At the HISS level, HfTiMoNi in F-43m shows a DOS near EF (about ±0.2 eV) of 0.354 states/eV per atom and a ⟨vF⟩ of 4.184 10⁵ m/s. At the r²SCAN level, an In atom occupying a Pd lattice site (In(Pd)) (8-fold site) in Sr2CaPd3Sb4 in C222, orthorhombic (sublattice concentration 1/9) shows a lattice constant a of 6.637 Å, a cell parameter along the b axis of 6.629 Å, a cell length c of 11.89 Å, a ⟨dNN⟩ (dopant site, 8-fold coordination) of 3.221 Å and a ΔV/V (per-atom volumes) of 2.039 %. At the r²SCAN level, a (100)-oriented film of ZnIn8 (film thickness ~10 Å, {110}-oriented with respect to the parent cubic axes, Hg in place of the outermost In) shows a DOS near EF (about ±0.2 eV) of 0.339 states/eV per atom. According to BLYP, the (100) surface of ThCr2Si2-type SrCo2Si2 in I4/mmm (3.9 Å film) has a DOS near EF (about ±0.2 eV) of 1.169 states/eV per atom. According to HSE06, the CaMgIn (1 0 0) surface in P4/nmm, tetragonal (thickness t = 8.9 Å) has a calculated bandgap energy of 0.00 eV. At the TASK level, the Sc4RhNi2 (0001) surface in R-3m, rhombohedral (thickness t = 21.6 Å) shows a DOS near EF (about ±0.2 eV) of 0.451 states/eV per atom. According to r²SCAN, a neutral Ga vacancy defect (v(Ga)) (5-fold site) in Y2Ni4Ga3Si in P-4m2, tetragonal (cell size N_atoms = 30) has an average outward breathing displacement of the defect's nearest neighbours of -0.580 Å and a maximum host-atom displacement Δr_max of 1.730 Å. According to HSE06+D3(BJ), Nb substituting for Si in SiTe2 in C2/c (1 in 12) has a net magnetic moment of the simulation cell (spin only) of 1 μ_B and a largest local spin magnetic moment μ_spin of 0.787 μ_B. According to HSE06, the (100) surface of FeRhPd in P4/nmm (6.7 Å film) has a DOS near EF (about ±0.2 eV) of 0.364 states/eV per atom, an electron spin polarization in an energy window around EF of -38.33 % and a largest local spin magnetic moment μ_spin of 3.643 μ_B. According to HSE06, the Au6Ag5Ge (0 1 0) surface in C2/m, monoclinic (thickness t = 13.0 Å) (remark: doubtful: it includes the strain energy of another functional's geometry) has a surface formation energy of 0.92 J/m². At the r²SCAN level, SrPb2C3O9 in C2, monoclinic (remark: doubtful: the cell and its end members may not have kept one structure) shows an alloy formation enthalpy from the R32 parent compounds PbCO3 and SrCO3 of -5.071 meV atom⁻¹. According to r²SCAN, a Fe atom occupying a Pt lattice site (Fe(Pt)) in SrMg2Pt in R3m, rhombohedral (sublattice concentration 1/8) (remark: doubtful) has an energy of substitution of 3.63 eV. At the N12 level, Bi3InSe6 in P21/m, monoclinic (remark: doubtful: it includes the strain energy of another functional's geometry) shows a heat of formation of -0.32 eV per atom. According to PBEsol+DMFT, a Nb atom occupying a Mn lattice site (Nb(Mn)) in manganese ditelluride in Cmcm, orthorhombic (sublattice concentration 1/8) has a highest long-lived on-site d-electron moment in the paramagnetic (PM) phase of 3.326 μ_B and a largest instantaneous d-shell moment m_inst of 3.517 μ_B. At the r²SCAN level, a Fe atom occupying a Mo lattice site (Fe(Mo)) in A15 Mo3Pt (sublattice concentration 1/24) shows a DOS near EF (about ±0.4 eV) of 0.959 states/eV per atom, an electron spin polarization in an energy window around EF of -3.35 %, a net magnetic moment of the simulation cell (spin only) of 1.978 μ_B and a largest local spin magnetic moment μ_spin of 2.977 μ_B. At the SCAN+rVV10 level, the potassium chromium disulfide (10-10) surface in P-3m1, trigonal (thickness t = 12.4 Å) shows a largest local spin magnetic moment μ_spin of 3.021 μ_B. In the lab, undoped Na0.5Bi0.5TiO3 (alloy, R3c) shows an optical gap of 3.03 eV (ceramic, UV-visible). At the HSE06 level, a neutral O interstitial in NaBiTi2O6 in P4mm (30-atom cell) shows a calculated largest Eg near the Fermi energy of 3.679 eV and a calculated E_LUMO − E_HOMO of 3.679 eV. According to r²SCAN, Rb4Sn2Te9I in Cm (close pair) (remark: doubtful) has a pair interaction energy (negative = attractive) of -0.210 eV. According to r²SCAN, Sr3Zn6Ga3Pb2Ge in Fmm2 has a volume of 22.1 Å^3/atom. According to PET-OMat-S (machine-learned potential), a Sc atom occupying a Ta lattice site (Sc(Ta)) in TaFeCo4 in F-43m, cubic (sublattice concentration 1/4) has an energy of substitution of -0.22 eV. As measured, Mo3Si (Pm-3n) has a band gap of 0 eV (a metal, no gap). At the r²SCAN level, Cr3Si-type trimolybdenum silicide shows a calculated bandgap energy of 0.00 eV. According to PBEsol, a N atom occupying a C lattice site (N(C)) (next to 4 Sn) in GeSiCSn in Pmm2, orthorhombic (sublattice concentration 1/8) has a DOS near EF (about ±0.4 eV) of 0.248 states/eV per atom. When NaLiTe (Pnma) is measured, the volume is 25.07 Å³/atom (diffraction). At the PBEsol level, NaLiTe in Pnma shows a volume of 24.0 Å^3/atom. According to AM05, LaAuOS in P21 (remark: doubtful: the cell may not be fully relaxed) has a calculated largest Eg near the Fermi energy of 2.025 eV and a calculated E_LUMO − E_HOMO of 2.025 eV.